Task: estimate the PBEsol result for TaIr3Al2 in P4/mmm.
Answer: elastic constant C$_{33}$ 418.1 GPa, elastic constant C$_{44}$ 161.1 GPa, isotropic Poisson ratio (VRH) 0.271, polycrystalline longitudinal elastic wave velocity v$_{l}$ 5.369 km s⁻¹, polycrystalline shear wave velocity 3.011 km s⁻¹ and Debye temperature (elastic) 413.0 K

Q: What does r²SCAN give for the calcium chromium fluoride CaCrF$_{6}$ in Fm-3m, No. 225?
A: The volume is 16.9 A^3/atom.
As measured, CaCrF6 (R-3) has a volume of 14.54 Å³/atom (diffraction).